At the DFT-r2SCAN level, CeB2C (No. 166) shows a crystallographic density D_x of 6.06 g cm⁻³, a formation energy ΔE_cp relative to the most competing phases of -29 meV/atom, a cohesive energy of 6.59 eV atom⁻¹ and a density of states at the Fermi energy of 0.54 per eV per atom.

According to r2SCAN+rVV10, a (1 1 1)-oriented surface of Li2(OH)I (No. 62) has a surface energy σ of 0.32 J/m².

At the DFT-r2SCAN level, LaHo2S4 (Cmcm) shows a crystallographic density D_x of 5.98 g cm⁻³, a formation energy ΔE_cp relative to the most competing phases of 10 meV/atom and a density of states at the Fermi energy of 0.23 per eV per atom.

According to DFT-r2SCAN, Pt2AuZn4 (No. 166) has a √⟨v_F²⟩ of 8.90 10⁵ m/s, a plasma frequency along the a axis of 6.88 eV, a b-axis plasma energy ħω_p of 6.88 eV and a plasma frequency for light polarized along c of 5.79 eV.

At the r2SCAN+rVV10 level, ZrSeS (No. 156) shows a maximum directional lattice thermal conductivity at 300 K from the Boltzmann transport equation with r2SCAN of 12.56 W/m-K.

At the DD-RSH-CAM level, samarium aluminate (No. 62) (remark: 4f levels left out) shows a calculated band gap of 7.46 eV.

At the r2SCAN+rVV10 level, Ba2CdTe3 (Pnma) shows a V/N of 37.4 Å^3/atom. As measured, it has a volume of 37.20 Å³/atom (293 K, diffraction).

At the r2SCAN+DMFT at 600 K with a fixed double counting level, HfMn2 (P63/mmc) shows a resistivity change with the assumed scattering rate scaled by 0.1 of 24 %, a DMFT power factor in the paramagnetic state at 600 K of 0.1 μW/(cm K²) and a κ_e(600 K) from paramagnetic DMFT of 11.8 W/m-K.

According to DFT-r2SCAN, RbLa2Ti2TaO10 (No. 99) has a V/N of 14.2 Å^3/atom.

At the r2SCAN+U level, CaLaCrTiO6 (Pc) shows an exothermicity of the reaction with ice of 0.09 eV per molecule.

According to DFT-r2SCAN, orthorhombic lanthanum indate has a maximum directional lattice thermal conductivity at 300 K from the Boltzmann transport equation with r2SCAN of 3.94 W/m-K.

At the DFT-HSE06 level, SrO3 (No. 113) shows a calculated band gap of 4.52 eV.

At the DFT-r2SCAN level, Mg3Rh4Sb (No. 166) shows a shear modulus of 84 GPa and a Young's modulus (Y) of 212 GPa.

According to Boltzmann equation in r2SCAN+rVV10, with Al's mass set to 200.6, ZnAlSbTe (No. 31) (temperature: 300, mass of: Al, mass: 200.6) has a directionally averaged κ_L at 300 K from the r2SCAN phonon BTE with one element's mass altered of 10.61 W/m-K, a phonon thermal conductivity κ_ph in the highest-κ direction at 300 K, from the Boltzmann equation with r2SCAN and a modified mass for one element of 12.07 W/m-K, a r2SCAN BTE phonon thermal conductivity κ_ph in the direction of poorest heat conduction at 300 K, with one element assigned a different mass of 9.85 W/m-K, a κ_L,max/κ_L,min at 300 K (r²SCAN, BTE, mass of one element modified) of 1.23, a direction-averaged κ_L at 300 K without isotope scattering (r2SCAN phonon BTE, modified atomic mass for one element) of 10.75 W/m-K and an average frequency-normalised phonon broadening at 300 K from Boltzmann transport in r2SCAN with a modified mass for one element of 0.92 %.

At the PBEsol, with independent particles level, YCu2Si2 (I4/mmm) (gap: HSE06, wavelength: 365, period: 100, width: 30, height: 150) shows a thin-film refractive index (n) at λ = 365 nm of 2.58 and an optical constant k of the film at 365 nm of 2.53.

At the Boltzmann equation in the hybrid HSE06, with S's mass set to 67 level, defect chalcopyrite ZnGa2S4 (I-4) (temperature: 300, grain: 20, mass of: S, mass: 67.0) shows a direction-averaged κ_L (20 nm grains, 300 K, HSE06 phonon BTE, one element's mass modified) of 2.43 W/m-K.